{"formula": "tetragonal Cl3K2Tl", "sg": "No. 123", "xc": "r2SCAN+rVV10", "crystal density [g/cm³]": 4.07, "E_hull (compound itself excluded from the hull) [meV atom⁻¹]": 21, "atomisation energy per atom [eV/atom]": 3.26}
{"formula": "cubic CaH6RhYb", "sg": "No. 216", "xc": "DFT-PBEsol", "crystal density [g/cm³]": 6.03, "N(E_F) [per eV per atom]": 0.27}
{"formula": "hexagonal ArAs2", "sg": "No. 194", "xc": "r2SCAN+rVV10", "crystal density [g/cm³]": 3.54, "E_hull (compound itself excluded from the hull) [meV atom⁻¹]": 25, "atomisation energy per atom [eV/atom]": 2.05}
{"formula": "monoclinic BIrLa", "sg": "No. 14", "xc": "DFT-PBE", "crystal density [g/cm³]": 9.78, "E_hull (compound itself excluded from the hull) [meV atom⁻¹]": 7, "atomisation energy per atom [eV/atom]": 6.62, "N(E_F) [per eV per atom]": 0.28}
{"formula": "Ta2Ni2H3", "sg": "Pmc21", "xc": "DFT-r2SCAN", "crystal density [g/cm³]": 12.36, "E_hull (compound itself excluded from the hull) [meV atom⁻¹]": 55, "atomisation energy per atom [eV/atom]": 4.77, "N(E_F) [per eV per atom]": 0.37}
{"formula": "tetragonal Nb2O7W", "sg": "No. 119", "xc": "DFT-r2SCAN", "crystal density [g/cm³]": 5.95, "atomisation energy per atom [eV/atom]": 6.61, "N(E_F) [per eV per atom]": 0.305}
{"formula": "monoclinic cadmium selenocyanate (Cd(SeCN)2)", "sg": "No. 14", "xc": "DFT-r2SCAN", "crystal density [g/cm³]": 3.64, "E_hull (compound itself excluded from the hull) [meV atom⁻¹]": 398, "atomisation energy per atom [eV/atom]": 4.24}
{"formula": "BaMg4Pt", "sg": "Cmcm", "xc": "r2SCAN+rVV10", "crystal density [g/cm³]": 4.59, "E_hull (compound itself excluded from the hull) [meV atom⁻¹]": 61, "atomisation energy per atom [eV/atom]": 2.97, "N(E_F) [per eV per atom]": 0.64}
{"formula": "trigonal AlBaHSn", "sg": "No. 156", "xc": "DFT-r2SCAN", "crystal density [g/cm³]": 4.81, "E_hull (compound itself excluded from the hull) [meV atom⁻¹]": -91, "atomisation energy per atom [eV/atom]": 3.42}
{"formula": "rock-salt indium antimonide", "sg": "No. 225", "experiment": "InSb (F-43m): cohesive energy = 2.81 eV per atom (with the zero-point energy taken out); InSb (cubic, F-43m): density = 5.789 g/cm³ (single crystal, 298 K)", "xc": "r2SCAN+rVV10", "crystal density [g/cm³]": 7.08, "E_hull (compound itself excluded from the hull) [meV atom⁻¹]": 146, "atomisation energy per atom [eV/atom]": 2.78, "N(E_F) [per eV per atom]": 0.59}
{"formula": "monoclinic Co2MnO6", "sg": "No. 12", "xc": "DFT-r2SCAN", "crystal density [g/cm³]": 5.38, "atomisation energy per atom [eV/atom]": 4.69, "N(E_F) [per eV per atom]": 0.24}
{"formula": "NaSrAlH6", "sg": "P3m1", "xc": "DFT-r2SCAN", "crystal density [g/cm³]": 2.48, "atomisation energy per atom [eV/atom]": 2.66}
{"formula": "Sm2SbN", "sg": "P4/nmm", "xc": "DFT-r2SCAN", "crystal density [g/cm³]": 7.42, "E_hull (compound itself excluded from the hull) [meV atom⁻¹]": 35, "N(E_F) [per eV per atom]": 0.10}
{"formula": "monoclinic H5K2N", "sg": "No. 8", "xc": "optB86b-vdW", "crystal density [g/cm³]": 1.32, "E_hull (compound itself excluded from the hull) [meV atom⁻¹]": 31}
{"formula": "tetragonal BaCdSe4Ti", "sg": "No. 82", "xc": "DFT-r2SCAN", "crystal density [g/cm³]": 4.72, "E_hull (compound itself excluded from the hull) [meV atom⁻¹]": 84, "atomisation energy per atom [eV/atom]": 3.96}
{"formula": "tetragonal Ca2LuNO2", "sg": "No. 139", "xc": "DFT-r2SCAN", "crystal density [g/cm³]": 6.12, "E_hull (compound itself excluded from the hull) [meV atom⁻¹]": 49, "atomisation energy per atom [eV/atom]": 5.95}